DFT results

DFT-LDA gives Y2Rh3Si (space group No. 166) (compare: mixture) a V_LDA of 16.42 Å^3/atom and an E_f (LDA) of -1.005 eV per atom.
HSE06 hybrid DFT gives MgMoO4 (space group F-43m) a calculated smallest valence-to-conduction band separation at the same k-point of 6.31 eV, a volumetric mass density of 1.98 g/cc and a signed distance to the hull of all other phases (positive above) of -24 meV atom⁻¹. In experiments on MgMoO4 (C2/m), the optical gap is 4.97 eV (the energy at which the edge's Urbach tails converge, from 100 to 500 K, by optical absorption, on a single crystal).